Q: What does r2SCAN give for Mn4NiAl5 [P4/mmm] (-2% biaxial strain in the (100) plane)?
A: The net magnetic moment μ is 1.04 μB/atom.
As measured, unstrained Ni0.2Mn0.8Al (alloy, Pm-3m) has a saturation moment per atom of 0.62 μB (4 K, vibrating sample magnetometry).

Task: estimate the r2SCAN result for BaCoO2 [No. 67] (biaxially strained by -0.75% in the (010) plane).
Answer: net magnetic moment μ 0.00 μB/atom

Task: estimate the LDA result for PuGa2 [No. 191] (biaxially strained by +1.5% in the (11-20) plane).
Answer: net magnetic moment μ 1.80 μB/atom

Task: estimate the r2SCAN+rVV10 result for C6H6Cl6FeO9Ru2 [No. 2] (under an applied pressure of 1 GPa).
Answer: net magnetic moment μ 0.13 μB/atom

Q: What does HSE06 give for Mn2N [No. 162] (parallel magnetic moments)?
A: The net magnetic moment μ is 1.88 μB/atom.

Q: What does PBEsol give for FeCo2Ga [No. 225] (biaxially strained by -0.8% in the (001) plane)?
A: The net magnetic moment μ is 1.24 μB/atom.
In experiments on unstrained FeCo2Ga (Fm-3m), the net moment is 1.26 μB/atom.

Task: estimate the TASK result for Co4Al3Ge [No. 47] (uniaxially strained by -3% along [001]).
Answer: net magnetic moment μ 0.21 μB/atom

Task: estimate the HISS result for Co5Al [No. 123].
Answer: net magnetic moment μ 1.44 μB/atom

Task: estimate the SCAN0 result for KMnVF6 [No. 149] (biaxially strained by -3% in the (0001) plane).
Answer: net magnetic moment μ 0.78 μB/atom

Task: estimate the r2SCAN result for Co2Pt5Pd3Si5 [No. 160].
Answer: net magnetic moment μ 0.15 μB/atom

Task: estimate the PBEsol result for EuPtAs2 [No. 63].
Answer: net magnetic moment μ 1.70 μB/atom

Q: What does EV93 give for Co5AlCu [No. 107]?
A: The net magnetic moment μ is 1.01 μB/atom.